Simulation summary

formula, space group, lab value, functional, remark, result
Cu6Hg3As4S12, R3, volume 20.43 Å³/atom (diffraction), HSE06, -, volume 20.8 Å3/atom
Cu3ZnTi24Se48Br, "Pm, No. 6", -, r²SCAN+rVV10, -, E_exfol 6.6 meV/Å²
ZrCd, "Cmcm, No. 63", -, PBEsol, -, volume 21.7 Å3/atom
ordered Cs4.5K1.5FeW2O12, "P-3m1, No. 164", -, r²SCAN+U, -, net magnetization 0.00 Bohr magnetons per atom
SmTa3O9, Pmc21, -, r²SCAN, 4f moments left out, net magnetization 0.00 Bohr magnetons per atom
willemite (Zn2SiO4), -, volume 12.52 Å³/atom (diffraction), HSE06, -, volume 12.5 Å3/atom
RbWF6, "R-3, No. 148", -, HSE06, -, calculated min. direct gap 2.12 eV; calculated energy gap including spin-orbit interaction 1.95 eV
RbReO4, "I41/a, No. 88", -, r²SCAN, -, net magnetization 0.00 Bohr magnetons per atom